Calculated properties

Formula & Space group & System & Functional & Remark & low-frequency dielectric constant & measured \\
\hline
Al3NO7 & R3m, no. 160 & - & DFT (PBEsol) & - & 8.3 & - \\
Mg2ScTaO6 & R3 & - & DFT (PBEsol) & - & 18.6 & - \\
MgZn3STe3 & R3m & - & DFT (PBEsol) & doubtful & 11.3 & - \\
ordered Cs0.25Rb0.25K0.5Cl & P2/m, no. 10 & - & DFT (PBEsol) & - & 5.6 & - \\
ruthenium tetraphosphide (RuP4) & C2221, no. 20 & - & DFT (PBEsol) & - & 23.9 & - \\
Ac2SeTeH2 & P-3m1, no. 164 & - & DFT (PBEsol) & - & 13.8 & - \\
C4H5N3Se5 & P-1, no. 2 & - & r²SCAN+D3(BJ) & - & 7.2 & - \\
lithium gallium nitride (Li3GaN2) & Ia-3, no. 206 & -1% biaxial strain in the (110) plane & DFT (PBEsol) & - & 11.2 & - \\
RbCN & Pmmn & - & DFT-LDA & - & 4.4 & - \\
Mg2HfZrN4 & P2/m & - & DFT (PBEsol) & doubtful & 46.7 & - \\
GaAl5As6 & Pmm2, no. 25 & +1.2% biaxial strain in the (001) plane & DFT (PBEsol) & doubtful & 12.4 & - \\
sodium chloride (NaCl) & - & - & DFT (PBEsol) & - & 5.9 & static permittivity 5.9 (halite, 100 Hz to 10 MHz) \\
NaBa2O6At & Fm-3m, no. 225 & - & DFT (PBEsol) & doubtful & 18.7 & - \\
GaBN2 & P3m1, no. 156 & -1% biaxial strain in the (0001) plane & DFT (PBEsol) & - & 10.1 & - \\
B1 lithium bromide & - & - & DFT (PBEsol) & - & 12.4 & static permittivity 13.23 (293 K) \\
ordered Mg0.25Zn0.75O & Pm, no. 6 & +1.5% uniaxial strain along [001] & DFT (PBEsol) & doubtful & 8.8 & - \\
cesium uranyl chloride (Cs2UO2Cl4) & C2/m, no. 12 & +2.25% biaxial strain in the (001) plane & r²SCAN+D4 & - & 6.1 & - \\
ordered Ga0.25Al0.75P & Pmm2, no. 25 & -0.75% biaxial strain in the (100) plane & GAM & - & 10.1 & - \\
Rb2YBiS4 & P2/m, no. 10 & - & DFT (PBEsol) & - & 18.9 & - \\
BeMg3Se2Te2 & Pmm2, no. 25 & - & DFT (PBEsol) & - & 8.5 & - \\
vacancy-ordered double perovskite cesium hexachloroplatinate & - & +1.6% uniaxial strain along [110], other dimensions held & DFT (PBEsol) & - & 5.7 & - \\
LiSb3O4Cl2 & Amm2, no. 38 & - & r²SCAN+D4 & - & 35.4 & - \\
ordered Ge1.5Si1.5N4 & R3, no. 146 & -1.5% biaxial strain in the (0001) plane & DFT (PBEsol) & - & 10.7 & - \\
CdSbS2Cl & C2/m, no. 12 & - & DFT (PBEsol) & - & 37.0 & - \\
Sr2AuBiO6 & C2/m, no. 12 & - & DFT (PBEsol) & - & 16.7 & - \\
Cs2LiAlH6 & Fm-3m & - & DFT (PBEsol) & - & 18.8 & - \\
BaGe4O9 & P321 & -0.8% biaxial strain in the (11-20) plane & DFT (PBEsol) & - & 12.1 & - \\
RbCuAg2Se2 & C2/m, no. 12 & - & DFT (PBEsol) & - & 7.9 & - \\
ordered Hf0.5Zr0.5O2 & I41/a, no. 88 & - & DFT (PBEsol) & - & 55.8 & Hf0.5Zr0.5O2 (alloy, mixed orthorhombic/tetragonal): static permittivity 61 (298 K, 10 nm ALD film, oxygen-deficient (0.1 s ozone dose), 1 kHz, zero bias, small-signal capacitance) \\
RbYbSe2 & P63/mmc & - & DFT (PBEsol) & - & 12.3 & - \\
ZnV2O6 & C2/m & on the lattice of CdV2O6 & DFT (PBEsol) & - & 21.0 & unstrained ZnV2O6 (C2/m): static permittivity 14.6 (polycrystal, microwave dielectric measurement) \\
C6H8F4Hg2N2 & P-1, no. 2 & - & r²SCAN+D4 & - & 6.3 & - \\